Cd2ZnSeTe2 (Imm2) | SevenNet-0 (machine-learned potential) | formation energy: -0.53 eV per atom
wurtzite tin carbide, neutral tin monovacancy (V_Sn), in the tin-rich limit, using a cell of 36 atoms | DFT-PBEsol | formation energy: 6.51 eV
MgCu2-type ZrZn₂, titanium dopant on a zirconium site (Ti_Zr), 1 of 8 replaced | DFT-PBE (remark: doubtful) | density of states within about 0.4 eV of the Fermi level: 0.965 states/eV per atom
CuO (F-43m), N substituting for O, 12.5% N | revPBE | density of states within about 0.4 eV of the Fermi level: 0.985 states/eV per atom
ThPt₃ (#194) | DFT-r2SCAN | theoretical band gap: 0.00 eV
ordered Ga₀.₂₅Al₀.₇₅N (#156), (112̄0)-oriented surface, film thickness 6.3 Å | PBE0@PBE | electron affinity: 2.62 eV
TlGeI₃ (#63), neutral iodine monovacancy (V_I) (site 2 of 2), cell size N_atoms = 30 | DFT-PBEsol (remark: doubtful) | net spin moment of the cell: 0.467 μB | largest spin moment on one atom: 0.083 μB
3R-tungsten disulfide (#160), atomically thin sheet, layer count 5 | rev-vdW-DF2 | theoretical band gap: 1.05 eV [measured: WS2 (R3m): optical gap = 2.02 eV (film, 1 layer, photoluminescence band centre)]